First-principles data

| Crystal | Space group | System | Method | Remark | Result | expt. |
|---|---|---|---|---|---|---|
| orthorhombic Cu3Pt | Pmm2 | - | PBEsol | doubtful | mean Fermi velocity ⟨v_F⟩ 6.312 10⁵ m/s | - |
| ScPo | P63/mmc | - | r2SCAN | doubtful | mean Fermi velocity ⟨v_F⟩ 2.844 10⁵ m/s | - |
| cubic CuW2Ta | Fm-3m | - | PBEsol | doubtful | mean Fermi velocity ⟨v_F⟩ 2.480 10⁵ m/s | - |
| α-Ta2C | - | - | SCAN | doubtful | mean Fermi velocity ⟨v_F⟩ 4.441 10⁵ m/s | - |
| AuPTe | Cm | +1.2% uniaxial strain along [010] | WC | doubtful | mean Fermi velocity ⟨v_F⟩ 6.719 10⁵ m/s | - |
| rhombohedral InHf2N | R-3m | - | MS1 | doubtful | mean Fermi velocity ⟨v_F⟩ 4.728 10⁵ m/s | - |
| ZrAu2Al | Fm-3m | - | LDA (VWN)+SOC | doubtful | mean Fermi velocity ⟨v_F⟩ 6.575 10⁵ m/s | - |
| AgCu | P4/mmm | -1% uniaxial strain along [100] | r2SCAN | doubtful | mean Fermi velocity ⟨v_F⟩ 12.30 10⁵ m/s | - |
| tetragonal Ru2MoTi | P4/mmm | -0.8% (100) biaxial strain | AM05 | - | mean Fermi velocity ⟨v_F⟩ 4.173 10⁵ m/s | - |
| tetragonal BiLa | P4/mmm | under 6 GPa | PBEsol | doubtful | mean Fermi velocity ⟨v_F⟩ 3.867 10⁵ m/s | - |
| tetragonal ZnY2Si | P4/mmm | - | PBEsol | - | mean Fermi velocity ⟨v_F⟩ 3.794 10⁵ m/s | - |
| rhombohedral ZnGeN2 | R-3m | - | PBEsol | - | mean Fermi velocity ⟨v_F⟩ 3.072 10⁵ m/s | - |
| cubic AlAgPtRu | F-43m | - | rVV10 | - | mean Fermi velocity ⟨v_F⟩ 2.475 10⁵ m/s; degree of spin polarisation around E_F -30.15 %; maximum spin magnetic moment on a single atom 0.577 Bohr magnetons | - |
| cubic AlAu2Y | Fm-3m | - | LDA (VWN)+SOC | doubtful | mean Fermi velocity ⟨v_F⟩ 7.866 10⁵ m/s | - |
| tetragonal Ga2CaSb | P4/mmm | - | r²SCAN+SOC | doubtful | mean Fermi velocity ⟨v_F⟩ 7.267 10⁵ m/s | - |
| cubic CoNi2Ge | F-43m | - | PBEsol | - | mean Fermi velocity ⟨v_F⟩ 1.894 10⁵ m/s | - |
| monoclinic AgAu | P21/m | keeping the AuIn lattice | PBEsol | doubtful | mean Fermi velocity ⟨v_F⟩ 10.03 10⁵ m/s | - |
| CrS | P63/mmc | - | PBEsol | not the ground state; doubtful | mean Fermi velocity ⟨v_F⟩ 3.139 10⁵ m/s | - |
| hexagonal InSb | P63/mmc | under 1 GPa | r2SCAN | doubtful | mean Fermi velocity ⟨v_F⟩ 8.970 10⁵ m/s | - |
| hexagonal SnTi | P63/mmc | - | vdW-DF-cx | doubtful | mean Fermi velocity ⟨v_F⟩ 2.632 10⁵ m/s | - |
| BaGe2 | P6/mmm | - | PBEsol+SOC | doubtful | mean Fermi velocity ⟨v_F⟩ 5.012 10⁵ m/s | - |
| tetragonal SnHf2 | I4/mmm | +1.5% (001) biaxial strain | HSE06 | - | mean Fermi velocity ⟨v_F⟩ 4.339 10⁵ m/s; strain energy 6.566 meV atom⁻¹; average of the two in-plane principal stresses (tension taken as positive) 3.240 GPa | - |
| TiAu | Pm-3m | on the lattice of WAu | LDA | - | mean Fermi velocity ⟨v_F⟩ 2.695 10⁵ m/s; maximum spin magnetic moment on a single atom 0.000 Bohr magnetons | unstrained TiAu (orthorhombic Pmma): ordered moment 0.15 μB (for Ti, neutron diffraction) |
| L12 Pt3V | - | - | r2SCAN | doubtful | mean Fermi velocity ⟨v_F⟩ 2.949 10⁵ m/s | - |
| CV2 | P-3m1 | +1% biaxial strain in the (11-20) plane | HSE06 | - | mean Fermi velocity ⟨v_F⟩ 2.681 10⁵ m/s; strain energy 3.239 meV atom⁻¹; average of the two in-plane principal stresses (tension taken as positive) 4.723 GPa | - |
| rhombohedral AuIrBa2 | R3m | +2.4% (0001) biaxial strain | r2SCAN | - | mean Fermi velocity ⟨v_F⟩ 2.146 10⁵ m/s; average of the two in-plane principal stresses (tension taken as positive) 2.056 GPa | - |
| L12 PtFe3 | - | ↑↑↓ spin order | PBEsol | - | mean Fermi velocity ⟨v_F⟩ 2.044 10⁵ m/s; maximum spin magnetic moment on a single atom 2.375 Bohr magnetons | PtFe3 (Cu3Au type, Pm-3m): ordered moment 2.7 μB (for Fe, 4.2 K, atomically ordered) |
| orthorhombic PbSiC2 | Pmm2 | - | LDA | doubtful | mean Fermi velocity ⟨v_F⟩ 6.680 10⁵ m/s | - |
| CsCl-type AgLa | Pm-3m | - | r²SCAN+SOC | - | mean Fermi velocity ⟨v_F⟩ 5.331 10⁵ m/s | - |
| HfPo | F-43m | - | r2SCAN | doubtful | mean Fermi velocity ⟨v_F⟩ 2.373 10⁵ m/s | - |
| InAlPSb | Pmmm | on the lattice of InGaPSb | PBEsol | doubtful | mean Fermi velocity ⟨v_F⟩ 8.611 10⁵ m/s | - |
| cubic AlRhPtRu | F-43m | keeping the RuPtNiAl lattice | WC | - | mean Fermi velocity ⟨v_F⟩ 2.269 10⁵ m/s | - |